{"formula": "WSi2P4", "sg": "P6_3/mmc", "xc": "r²SCAN", "volume per atom [Å³/atom]": 19.2}
{"formula": "Ta5Se11", "sg": "Cmcm", "xc": "r2SCAN+rVV10", "volume per atom [Å³/atom]": 23.0}
{"formula": "luzonite-type In0.75Ga0.25As", "sg": "P-43m", "xc": "r2SCAN+rVV10", "volume per atom [Å³/atom]": 26.7}
{"formula": "Cs7AsTe2", "sg": "P6_3/mmc", "xc": "r2SCAN+rVV10", "volume per atom [Å³/atom]": 53.7}
{"formula": "UVO3(AsO4)(SeO4)", "sg": "P-1", "xc": "r2SCAN+D4", "volume per atom [Å³/atom]": 16.1}
{"formula": "CuBe11Se12", "sg": "Fdd2", "xc": "r2SCANh", "volume per atom [Å³/atom]": 19.8}
{"formula": "Li6Cu4Be5HfSn4S20", "sg": "I-4", "xc": "r2SCANh", "volume per atom [Å³/atom]": 19.0}
{"formula": "ordered Rb0.75Li0.25MgTeBr", "sg": "P-43m", "xc": "r2SCAN+rVV10", "volume per atom [Å³/atom]": 35.3}
{"formula": "mercury(II) hydroxide fluoride (Hg(OH)F)", "sg": "P2_12_12_1", "xc": "r2SCAN+rVV10", "volume per atom [Å³/atom]": 12.4, "observed": "volume 12.59 Å³/atom (diffraction)"}
{"formula": "RbCu(SH)2", "sg": "C2", "xc": "r²SCAN", "volume per atom [Å³/atom]": 23.0}
{"formula": "MnFe6Co", "sg": "R-3m", "xc": "r²SCAN", "volume per atom [Å³/atom]": 12.0}
{"formula": "Zr4Ru3Si", "sg": "Im-3m", "xc": "r²SCAN", "volume per atom [Å³/atom]": 17.6}